Formula, Space group, Theory, Remark, Atomic volume [Å^3/atom], experimental value
BaAl2Ge2, I4/mmm, SevenNet-l3i5 (machine-learned potential), doubtful: it relaxed to a cell whose proportions differ from the given one's by over 8%, 24.2, volume = 23.56 Å³/atom (diffraction)
Ca2IrO4, Cmmm, vdW-DF-cx, -, 14.2, Ca2IrO4 (P-62m): volume = 11.70 Å³/atom (diffraction)
Zr6Cu2PN, C2/m, PET-OMAD-S (machine-learned potential), -, 17.6, -
Al2Mo3W2, R-3m, EAM (force field), -, 16.3, -
hexagonal zirconium monoxide, -, DFT-HSE06, -, 12.7, ZrO (Fm-3m): volume = 12.33 Å³/atom (diffraction)
MgZrN2, R-3m, PET-OMat-S (machine-learned potential), -, 11.6, -
ZrAgSi2, P4/nmm, PET-OMAD-S (machine-learned potential), -, 16.5, -
Sc3ZnAl2, P4/mmm, DFT-r2SCAN, -, 19.0, -
V6WMn, P4/mmm, r²SCAN+rVV10, -, 13.0, -
MnCu3Te4, P-43m, DFT-r2SCAN, doubtful, 24.9, -
ordered Zn0.375Hg0.625Se0.5Te0.5, Cm, PET-OMAD-S+D3(BJ) (machine-learned potential), -, 27.8, -
Y2IrNi, Amm2, DFT-PBEsol, -, 20.2, -
PbCdSn2Te4, C2/m, DFT-PBEsol, -, 30.6, -
TaV2Rh3Ni6, C2/m, PET-OMat-S (machine-learned potential), -, 12.5, -
YAuAgIn, Imm2, DFT-PBEsol, -, 20.3, -
ordered MgAl0.5Ga1.5O4, R-3m, DFT (LDA), -, 10.1, -
CrRu3, Pmmn, MACE-MPA-0 (machine-learned potential), -, 13.5, -
NaZr2AsTe2, R-3m, PET-OMat-S (machine-learned potential), -, 25.5, -
Ca2Mg3In2, P-1, DFT-PBEsol, -, 26.5, -
IrAlO4, P2_1/c, mBEEF, -, 9.7, -
beta-Sn3N4, P63/m, DFT-HSE06, -, 16.5, -
Np (neptunium), P4/nmm, DFT-PBEsol, -, 17.7, Np (Pnma): volume = 19.22 Å³/atom (diffraction)
BaMg2Te2S, Imm2, PET-OMat-S (machine-learned potential), -, 30.2, -
ordered HfTi2Si0.5Ge0.5O8, Immm, DFT-r2SCAN, -, 10.4, -